DFT results

GaAl2P2N (I-4m2, tetragonal) by rSCAN => m_h* (harmonic average over directions) 0.326 m₀
Na3VSe4 (I-43m, cubic) by r2SCAN => m_h* (harmonic average over directions) 0.597 m₀
antifluorite Rb2Se, -1.5% biaxial strain parallel to (001) by r2SCAN (remark: doubtful) => m_h* (harmonic average over directions) 2.522 m₀
zinc-blende CdTe (F-43m), at 2 GPa by PBE => m_h* (harmonic average over directions) 0.151 m₀; vs experimental value: CdTe (F-43m) at ambient pressure: hole mass = 0.72 mₑ (of the heavy hole)
AlBP2 (P3m1), +0.5% biaxial strain in the (11-20) plane by r2SCAN => m_h* (harmonic average over directions) 0.410 m₀
B1 BaTe, +1% biaxial strain parallel to (001) by r2SCAN => m_h* (harmonic average over directions) 0.438 m₀, strain energy per atom 1.980 meV/atom, average in-plane normal stress (+ tensile, − compressive) 0.746 GPa
Mg2ZnO3 (I4/mmm, tetragonal), +1.5% biaxial strain parallel to (001) by PBEsol => m_h* (harmonic average over directions) 0.871 m₀, VRH shear modulus G 98.25 GPa, Hill-averaged Young's modulus 243.1 GPa, elastic modulus C11 279.4 GPa, elastic modulus C12 49.07 GPa
Ca4S3O (Pm-3m) by PBE => m_h* (harmonic average over directions) 0.793 m₀, VRH shear modulus G 43.97 GPa, Hill-averaged Young's modulus 106.8 GPa, Γ-point frequency of the computational cell's topmost phonon branch 289.1 cm^-1, Poisson's ratio ν_H in the Hill approximation 0.215, polycrystalline P-wave velocity 6.761 km/s
MgHgS2 (P-4m2, tetragonal) by PBEsol => m_h* (harmonic average over directions) 0.342 m₀, VRH shear modulus G 16.69 GPa, Hill-averaged Young's modulus 45.74 GPa, elastic modulus C11 90.07 GPa, elastic modulus C12 38.80 GPa
InScN2 (P3m1) by PBE (remark: doubtful) => m_h* (harmonic average over directions) 0.582 m₀
LaYO3 (P3m1, trigonal), pressurized to 1.5 GPa by WC (remark: doubtful) => m_h* (harmonic average over directions) 1.126 m₀
cubic BN, (001)-plane biaxial strain: +2%, cell clamped out of plane by PBEsol => m_h* (harmonic average over directions) 0.516 m₀, strain energy per atom 13.59 meV/atom, average in-plane normal stress (+ tensile, − compressive) 17.97 GPa
ScAlN2 (P-4m2), +1.5% biaxial strain in the (100) plane by WC => m_h* (harmonic average over directions) 1.863 m₀
CdPbSe2 (P-4m2, tetragonal) by r2SCAN => m_h* (harmonic average over directions) 0.670 m₀
SnO2 (P-3m1, trigonal) by LDA (remark: doubtful) => m_h* (harmonic average over directions) 2.982 m₀
ZrSiC2 (P3m1) by PBE => m_h* (harmonic average over directions) 0.362 m₀
rock-salt CaO (Fm-3m), -0.8% uniaxial strain along [111] by GLLB-SC => m_h* (harmonic average over directions) 1.243 m₀
wurtzite SiGe (P6_3mc, hexagonal) by GFN1-xTB (tight binding) => m_h* (harmonic average over directions) 0.268 m₀
NaH (Fm-3m) by PBE => m_h* (harmonic average over directions) 1.482 m₀, VRH shear modulus G 19.32 GPa, Hill-averaged Young's modulus 45.41 GPa, elastic modulus C11 43.98 GPa, elastic modulus C12 12.98 GPa, elastic modulus C44 22.38 GPa
GaAl2As2Sb (I-4m2, tetragonal) by LDA => m_h* (harmonic average over directions) 0.161 m₀, VRH shear modulus G 37.28 GPa, Hill-averaged Young's modulus 94.59 GPa, elastic modulus C11 125.4 GPa, elastic modulus C12 27.81 GPa
defect chalcopyrite ZnIn2Se4 by rev-vdW-DF2 => m_h* (harmonic average over directions) 0.214 m₀
wurtzite ZnS (P63mc), -2% biaxial strain in the (0001) plane by r2SCAN => m_h* (harmonic average over directions) 0.479 m₀, strain energy per atom 8.472 meV/atom, average in-plane normal stress (+ tensile, − compressive) -3.381 GPa; vs experimental value: unstrained ZnS (P63mc): hole mass = 1.4 m_e (along c, top)
GaAlN2 (P3m1, trigonal) by PBEsol => m_h* (harmonic average over directions) 0.672 m₀, VRH shear modulus G 112.1 GPa, Hill-averaged Young's modulus 282.4 GPa, elastic modulus C11 361.8 GPa, elastic modulus C12 133.1 GPa
Ca3NSb (Pm-3m, cubic), -3% biaxial strain parallel to (111) by PBE (remark: doubtful: the gap is so narrow that the bands may be inverted) => m_h* (harmonic average over directions) 0.124 m₀
NaTaN2 (R-3m, rhombohedral) by PBEsol (remark: doubtful) => m_h* (harmonic average over directions) 0.347 m₀
Li8PtO6 (R-3, rhombohedral) by PBEsol => m_h* (harmonic average over directions) 2.457 m₀
3C-SiC (F-43m), -0.5% biaxial strain in the (001) plane by PBE+D3(BJ) (remark: doubtful) => m_h* (harmonic average over directions) 0.507 m₀; vs experimental value: unstrained SiC (3C, F-43m): hole mass = 0.45 m_e
NaCl-type CaS, [001] axis strained uniaxially by +2% by WC => m_h* (harmonic average over directions) 0.478 m₀
CdZnS2 (P-4m2, tetragonal) by LDA => m_h* (harmonic average over directions) 0.293 m₀
NaMgAs (P4/nmm), +2% biaxial strain in the (001) plane, other dimensions held by PBEsol (remark: doubtful) => m_h* (harmonic average over directions) 0.238 m₀
GaAlP2 (P-4m2, tetragonal) by optB88-vdW => m_h* (harmonic average over directions) 0.270 m₀
Li3P (Fm-3m, cubic) by PBEsol => m_h* (harmonic average over directions) 0.408 m₀, VRH shear modulus G 39.93 GPa, Hill-averaged Young's modulus 92.81 GPa, elastic modulus C11 69.92 GPa, elastic modulus C12 33.74 GPa